{"compound": "Tl4As3Bi", "space_group": "P-43m, cubic", "method": "MACE-MPA-0 (machine-learned potential)", "volume per atom [Å3/atom]": 34.0}
{"compound": "Bi6S2Se2Te5", "space_group": "C2/m, monoclinic", "method": "PET-MAD-S 1.6+D3(BJ) (machine-learned potential)", "volume per atom [Å3/atom]": 32.0}
{"compound": "K2ScBiTe4", "space_group": "P2/m", "method": "LDA", "volume per atom [Å3/atom]": 32.7}
{"compound": "filled beta-cristobalite-type TaCsN2", "method": "N12-SX", "volume per atom [Å3/atom]": 22.2}
{"compound": "CsRbBr2F2", "space_group": "I4mm", "method": "PBEsol", "volume per atom [Å3/atom]": 28.2}
{"compound": "GaBP2", "space_group": "P-4m2", "system": "+2.4% biaxial strain in the (110) plane", "method": "WC", "volume per atom [Å3/atom]": 16.2}
{"compound": "Sc2InGa3N6", "space_group": "Pm", "method": "SOGGA", "volume per atom [Å3/atom]": 10.5}
{"compound": "Ba3SnS4", "space_group": "Pmm2", "method": "HSE06", "volume per atom [Å3/atom]": 31.3}
{"compound": "HfAuCu4", "space_group": "F-43m", "system": "+1% biaxial strain in the (001) plane", "method": "PET-OMat-S (machine-learned potential)", "volume per atom [Å3/atom]": 14.0}
{"compound": "CoRh2Ru2", "space_group": "Immm, orthorhombic", "method": "PBEsol", "volume per atom [Å3/atom]": 12.8}
{"compound": "niobium(IV) oxide", "space_group": "R3m, rhombohedral", "measured": "NbO2 (I41/a): volume 11.68 Å³/atom (diffraction)", "method": "HSE06+D3(BJ)", "volume per atom [Å3/atom]": 11.8}
{"compound": "InKRb2Br4", "space_group": "P2/m, monoclinic", "method": "HSE06", "volume per atom [Å3/atom]": 39.9}
{"compound": "Pt4Ti3", "space_group": "I4/mmm, tetragonal", "system": "-1.6% uniaxial strain along [100]", "method": "PET-MAD-S 1.6 (machine-learned potential)", "volume per atom [Å3/atom]": 16.0}
{"compound": "Nb2Ta2AsN3", "space_group": "Pmm2, orthorhombic", "system": "+1.6% biaxial strain in the (001) plane", "method": "r²SCAN", "volume per atom [Å3/atom]": 12.7}
{"compound": "V3Ge2Sn", "space_group": "Imm2, orthorhombic", "method": "AM05", "remark": "doubtful: it relaxed to a cell whose proportions differ from the given one's by over 8%", "volume per atom [Å3/atom]": 17.6}
{"compound": "cubic perovskite BaMoO3", "space_group": "Pm-3m", "system": "-3% uniaxial strain along [111]", "method": "SG4", "volume per atom [Å3/atom]": 12.7}